Crystal & Symmetry & System & Method & Remark & Calculated VBM–CBM gap [eV] & lab value \\
\hline
Tl$_{2}$Nb$_{3}$Se$_{6}$ & R32 & - & DFT-r2SCAN & - & 0.00 & - \\
Pt$_{2}$ZnGa & P4/mmm & - & r2SCAN+rVV10 & - & 0.00 & - \\
ZnIn$_{5}$S$_{8}$ & F$\bar{4}$3m & - & r2SCAN+rVV10 & - & 0.00 & - \\
SrCaTi$_{2}$Ge$_{2}$O$_{10}$ & P2$_{1}$ & - & DFT-HSE06 & - & 4.47 & - \\
Ga2SbP & R3m & - & DFT-HSE06 & without spin-orbit coupling & 0.12 & - \\
AgCr(SO$_{4}$)$_{2}$ & C2/m & - & r2SCAN+U & - & 2.65 & - \\
CdBeSe$_{2}$ & I$\bar{4}$2d & - & DFT-HSE06 & - & 2.77 & - \\
Ba3CdNb2O9 & P-3m1 & - & DD-r2SCANH with spin-orbit coupling & - & 5.25 & - \\
Ag$_{2}$Ga$_{2}$SeS$_{3}$ & C2 & - & DFT-r2SCAN & - & 1.39 & - \\
Sr$_{2}$Si$_{3}$O$_{8}$ & P2$_{1}$/c & - & r2SCAN0 & - & 7.43 & - \\
LiBeAs & P4/nmm & - & an optimally tuned hybrid with spin-orbit coupling & - & 1.70 & - \\
KSnIO6 & P312 & - & DFT-HSE06 & - & 4.34 & - \\
La$_{3}$CuCl$_{3}$ & Pm$\bar{3}$m & - & r2SCAN+rVV10 & - & 0.00 & - \\
Ru$_{3}$GaGe$_{2}$ & P4/mmm & - & DFT-r2SCAN & - & 0.00 & - \\
Co$_{7}$Ni$_{6}$ & R$\bar{3}$m & - & DFT-r2SCAN & - & 0.00 & - \\
Cs$_{2}$NaTmCl$_{6}$ & Fm$\bar{3}$m & - & DFT-r2SCAN & 4f levels left out & 5.92 & - \\
La$_{4}$Ga$_{6}$O$_{15}$ & Ima2 & - & DFT-PBEsol & - & 3.12 & - \\
Dy$_{2}$CO & I4$_{1}$/amd & - & DFT-r2SCAN & 4f levels left out & 0.00 & - \\
Hf2NbC & R-3m & - & DFT-r2SCAN & - & 0.00 & - \\
BaNd$_{2}$O$_{4}$ & Pnma & - & DFT-r2SCAN & 4f levels left out & 3.60 & - \\
Bi$_{4}$Si$_{3}$O$_{12}$ (bismuth orthosilicate) & I$\bar{4}$3d & - & DFT-r2SCAN & - & 4.57 & optical gap = 4.35 eV (single crystal, transmission cut-off wavelength) \\
TiSi2O6 & C2/c & - & DFT-HSE06 & - & 5.31 & - \\
MgPt2Se6 & C2/m & no spin & DFT-r2SCAN & - & 0.00 & - \\
K$_{4}$ReO$_{5}$ & I4 & - & DFT-r2SCAN & - & 0.85 & - \\
AgMg2AlTe4 & I-42m & - & G0W0 with spin-orbit coupling & - & 2.99 & - \\
HgCd$_{2}$Te$_{2}$Se & Cmc2$_{1}$ & - & DFT-HSE06 & - & 1.01 & - \\
BaBiO(BO$_{3}$) & Pnma & - & DFT-HSE06 & - & 4.98 & - \\
3R-gallium selenide & - & - & r2SCAN+D4 & - & 1.47 & band gap = 2.0 eV \\
Cu$_{2}$GeTeSe$_{2}$ & Cmc2$_{1}$ & - & HSE06+D3 & - & 0.89 & - \\
MgAl$_{2}$GeN$_{4}$ & I$\bar{4}$2m & - & DFT-HSE06 & - & 4.70 & - \\
Sc$_{2}$SeO$_{6}$ & P2$_{1}$2$_{1}$2$_{1}$ & - & DD-RSH-CAM with spin-orbit coupling & - & 5.95 & - \\
SrPtO$_{3}$ & Cmcm & - & DFT-HSE06 & - & 2.88 & - \\